ordered Ta₀.₅Nb₀.₅W₅ [P-1] by HISS → V/N 16 Å³/atom
Rh2O3(II)-type Ga₂O₃, -0.5% biaxial strain parallel to (010) by DFT-HSE06 → V/N 9 Å³/atom [expt.: unstrained Ga2O3 (C2/m): volume 10.44 Å³/atom (273 K, diffraction)]
Ag1 As1 Y1 [P-6m2] by PET-OMat-S (machine-learned potential) → softest optical mode frequency at q = 0 (negative if unstable) -39.02 cm-1
Ag2 F6 Pt1 [R-3] by DFT (LDA) (remark: doubtful: it relaxed to a cell whose proportions differ from the given one's by over 8%) → softest optical mode frequency at q = 0 (negative if unstable) 56.27 cm-1
rhombohedral GeTe, under an applied pressure of 1 GPa by PET-MAD-S 1.6 (machine-learned potential) → average lattice thermal conductivity at 300 K 5.265 W m-1 K-1, phonon thermal conductivity κph in the plane normal to c at 300 K 5.929 W m-1 K-1, c-axis phonon thermal conductivity κph at T = 300 K 3.936 W m-1 K-1, isotopically pure lattice thermal conductivity κ_pure at 300 K, averaged over x, y and z 5.474 W m-1 K-1 [expt.: GeTe (R3m) at ambient pressure: thermal conductivity 8 W/(m K) (300 K), thermal conductivity 1.75 W/(m K) (polycrystal, 295 K, less the electrons' part, laser flash)]
C2 Cr1 Mo1 Ti1 V1 [P4mm] by MACE-MPA-0 (machine-learned potential) → formation energy -0.4 eV per atom
Ba1 Cu2 Rh1 [R3m] by DFT-r2SCAN → phonon contribution to the basal-plane electrical resistivity at 300 K 8.972 micro-ohm cm, e-ph resistivity at 300 K (I ∥ c) 52.30 micro-ohm cm, λep 0.210, electron MFP at 300 K 13.26 nm
ordered Ba₂Si₀.₅Ge₀.₅O₄ [Pmn2₁] by r2SCAN-L (remark: doubtful: it includes the strain energy of another functional's geometry) → enthalpy of mixing ΔH_mix from the Pnma end members Ba₂SiO₄ and Ba₂GeO₄ 3.209 meV/atom
Mg2LuAg [F-43m] by optPBE-vdW (remark: without LO-TO splitting) → highest-frequency Γ mode without LO–TO splitting 241 cm-1
TaW2Ru [C2/m] by r2SCAN+rVV10+SOC → V/N 16 Å³/atom
Ba1 Nb1 O8 P2 [C2/m] by DFT-HSE06 → bulk modulus K 66 GPa
Hf2B [R-3m] by DFT-PBEsol → V/N 16 Å³/atom